First-principles data

compound; space group; system; method; remark; result; expt.
Ni1 Si1 Sr1; P4/nmm; biaxially strained by -1% in the (001) plane; PBEsol; without LO-TO splitting; highest zone-center phonon 365 cm⁻¹; -
Cu2 Mg1 Sr1; P63/mmc; -; HISS; -; computed band gap 0.00 eV; -
O5 Pb4 S3; P1; -; r²SCAN; -; volume 18.0 Å³ per atom; -
O4 Sr1 Y2; Fd-3m; -; BLYP; -; hole mass (harmonic mean over directions) 1.549 m_e; -
Ag1 K1 O2; C2/m; -; MACE-MPA-0 (machine-learned potential); -; bulk modulus 45 GPa; -
In2TeS5; P1; -; WC; doubtful; electron effective mass 0.98 electron masses; -
PbLaS2F; P4/nmm; -; HSE06; -; lowest optical phonon at the zone centre (negative if imaginary) -38.24 cm⁻¹; -
Hf2Co; I4/mcm; -; r²SCAN+SOC; -; density of states within about 0.4 eV of the Fermi level 0.926 states/eV per atom; -
Al4BAs3Sb2; Cm; -; HSEsol+SOC; -; "computed smallest direct gap 1.266 eV; hole mass (harmonic mean over directions) 0.236 m_e"; -
Al3 In1 N3 P1; P3m1; -; vdW-DF3-opt1; -; density of states within about 0.2 eV of the Fermi level 0.083 states/eV per atom; -
Si2 V2 W1; P4/mbm; -; HSE06; -; density of states within about 0.2 eV of the Fermi level 0.492 states/eV per atom; -
In1 Pd1 Ti1; Cmcm; -; AM05; doubtful: it includes the strain energy of another functional's geometry; formation energy -0.44 eV per atom; -
Ag1 Cl4 Cu3; I-42m; biaxially strained by -0.8% in the (001) plane; LDA; -; volume 19.4 Å³ per atom; -
As1 Pd2 Si1 Sr1; I4mm; -; SevenNet-0 (machine-learned potential); -; lowest optical phonon at the zone centre (negative if imaginary) 45.64 cm⁻¹; -
Au1 Sc1 Te3; Cmc21; -; r²SCAN+D3(BJ); -; "density 7.532 g/cm³; mean distance to the nearest neighbour 2.757 Å; lattice constant a 3.999 Å; lattice constant b 20.62 Å; lattice constant c 6.681 Å; mean distance from the Au site to its 4 nearest neighbours 2.740 Å"; -
2H-WSe2; -; +4.5% [1-100]/[11-20] shear strain; r²SCAN+rVV10; -; computed band gap 1.11 eV; unstrained WSe2 (2H, P63/mmc): band gap = 1.2 eV